Calculated properties

Task: estimate the LDA result for ZrTiO4 (P2_1/m).
Answer: volume per atom 10.4 Å³/atom

Task: estimate the PBEsol result for AgAu2Sn (R3m).
Answer: electronic DOS in a window of about ±0.2 eV centered on the Fermi energy 0.238 states/eV per atom

Q: What does HSE06@PBE give for Li2TaNbO6 (R3)?
A: The calculated energy gap is 5.98 eV.

Task: estimate the PBEsol result for BaSrTi2O6 (Pm) (+1.6% biaxial strain in the (100) plane).
Answer: electron effective mass 0.59 m₀

Task: estimate the GFN1-xTB (tight binding) result for ZrSSe (P3m1) (+1.2% uniaxial strain along [11-20]) (remark: doubtful: it relaxed to a cell whose proportions differ from the given one's by over 8%).
Answer: min. optical phonon freq. at Γ (imag. as negative) 120.6 cm^-1

Q: What does rev-vdW-DF2 give for ZrTi2Si2Ge (Cmmm)?
A: The volume per atom is 16.4 Å³/atom.

Q: What does PBE give for SnGeSiN4 (Pm) ((100) in-plane biaxial strain of -1.5%)?
A: The largest Si–ligand distance in the first coordination shell is 1.825 Å and the strain along the (100) plane normal is 1.101 %.

Q: What does PBEsol give for half-Heusler IrMnSb (F-43m) (+2.4% axial strain along [001] at fixed cross-section)?
A: The magnetic moment is 1.02 μB per atom.
Measurements on unstrained IrMnSb (C1_b half-Heusler, F-43m) find a saturation moment per atom of 1.27 μB.

Task: estimate the MACE-MPA-0 (machine-learned potential) result for HfZrGe2 (Pmmn) (remark: doubtful).
Answer: modulus of rigidity (Hill average) 47.56 GPa, polycrystalline Young's modulus (Hill) 127.5 GPa, highest Gamma-point phonon wavenumber of the calculated cell 217.7 cm^-1, Poisson's ratio (Hill) 0.341, polycrystalline longitudinal sound velocity 4.660 km/s and transverse wave speed cT in a polycrystalline solid 2.290 km/s

Task: estimate the PBEsol result for delta-TaN (Fm-3m).
Answer: avg. Fermi velocity vF 10.02 10⁵ m/s

Q: What does LDA give for hexagonal BN?
A: The enthalpy of formation is -1.57 eV/atom.
In the lab, it shows a formation enthalpy of -254.4 kJ/mol (hexagonal, 298 K).

Q: What does PBE give for Hg6S2Se3Te (P3m1) (remark: doubtful: it includes the strain energy of another functional's geometry)?
A: The enthalpy of formation is -0.11 eV/atom.

Q: What does PBE give for TiHf2NbO8 (P2) (remark: doubtful: it includes the strain energy of another functional's geometry)?
A: The enthalpy of formation is -3.11 eV/atom.

Task: estimate the PBEsol result for MgSe2O5 (C2/c) (+1.2% strain applied along the [001] axis).
Answer: total energy per atom referenced to zero strain 0.118 meV atom⁻¹ and applied uniaxial stress (σ > 0 for tension) 0.485 GPa

Task: estimate the PBEsol result for YIn2Cu3O6 (C2/m).
Answer: calculated energy gap 1.08 eV

Task: estimate the SevenNet-l3i5 (machine-learned potential) result for K6TaNbO16 (C2).
Answer: enthalpy of formation -1.41 eV/atom

Task: estimate the MACE-MPA-0 (machine-learned potential) result for Pt2Si (I4/mmm) (remark: doubtful).
Answer: volume per atom 15.6 Å³/atom
In the lab, Pt2Si (I4/mmm) shows a volume of 15.49 Å³/atom (diffraction).

Task: estimate the PBE result for W3MoC4 (Amm2) (+0.75% uniaxial strain along [100]).
Answer: volume per atom 10.5 Å³/atom

Q: What does LDA give for MgSiAs2O8 (Amm2) (-1% strain applied along the [010] axis)?
A: The calculated energy gap is 2.25 eV.

Task: estimate the rSCAN result for AuAs3 (P4/mmm) (remark: doubtful).
Answer: electronic DOS in a window of about ±0.2 eV centered on the Fermi energy 0.407 states/eV per atom and avg. Fermi velocity vF 11.55 10⁵ m/s

Q: What does PBE+U give for Gd3PtAg3 (R-3)?
A: The magnetic moment is 3.16 μB per atom.

Task: estimate the PBE+U result for Li2SnV3O8 (Cc).
Answer: lattice constant a 5.968 Å, b-axis length 10.42 Å, lattice parameter c 9.801 Å and conventional unit cell angle β 90.10 deg

Q: What does PBEsol give for β-LiAl?
A: The D_calc is 1.768 g/cm3, the average nearest-neighbour interatomic distance is 2.745 Å, the lattice constant a is 6.340 Å and the average distance from the Al site to its 8 nearest neighbors is 2.745 Å.
In experiments on it, the density is 1.725 g/cm³ (δ, cubic) and a = 6.37 Å (δ, cubic).

Q: What does PBE give for RuPt2 (P-3m1)?
A: The calculated energy gap is 0.00 eV.